W$_4$Ta$_3$Mo$_9$ (Pm-3m), (110) in-plane biaxial strain of +1.6% by PET-OMAD-S (machine-learned potential) -> strain energy per atom 9.137 meV/atom, average in-plane stress (tensile positive) 5.653 GPa
Nb$_4$O$_5$ (P4$_2$/nmc), (100) in-plane biaxial strain of +2.4% by PBEsol (remark: doubtful: two programs disagree under PBEsol) -> strain energy per atom 15.94 meV/atom
CaNiSi2 (R-3m) by PET-OMat-S (machine-learned potential) -> formation enthalpy -0.56 eV/atom
Ag$_4$S$_3$ (I4$_1$/amd) by HSE06 -> N(E) within ~0.4 eV of E$_F$ 0.329 states/eV per atom
Pb2SnS3 (I4/mmm) by LDA (remark: doubtful: it includes the strain energy of another functional's geometry) -> formation enthalpy -0.54 eV/atom
ordered GaAlTe$_{2.5}$Se$_{0.5}$ (P1) by PBEsol -> m$_e$* 0.22 m_0
KHg4Bi3 (P4/mmm), -4.5% biaxial strain in the (001) plane by LDA (remark: doubtful) -> N(E) within ~0.2 eV of E$_F$ 0.511 states/eV per atom
GaBiTe (Pnma) by PBEsol -> cell volume per atom 30.1 Å3/atom
Hf$_2$Ti$_2$MoIr$_3$ (I-4m2), (001) in-plane biaxial strain of +1% by r2SCAN -> cell volume per atom 16.4 Å3/atom
Au$_5$GaP (P4/mmm) by PBEsol (remark: without LO-TO splitting) -> highest-frequency Γ mode without LO–TO splitting 202 cm⁻¹
Sn4Te5S (C2/m) by r2SCAN -> formation enthalpy -0.17 eV/atom
Mn$_5$Fe$_4$Rh (P4/mmm) by optPBE-vdW -> cell volume per atom 11.7 Å3/atom
Ba2NiAg3Si2 (P3m1) by PBEsol -> bulk modulus K 59 GPa
CoFe (C2/m) by PBEsol (remark: doubtful) -> magnetization M 0.28 μB per atom; vs expt.: CoFe (CuZn type, Pm-3m): saturation moment per atom 2.35 μB (0 K, ordered state)
cubic Cu$_3$N, (110) in-plane biaxial strain of -0.8% by PET-OMAD-S+D3(BJ) (machine-learned potential) -> cell volume per atom 12.9 Å3/atom; vs expt.: unstrained Cu3N (Pm-3m): volume 13.87 Å³/atom (diffraction)
Ag2InGaS4 (P-3m1) by PBEsol -> formation enthalpy -0.37 eV/atom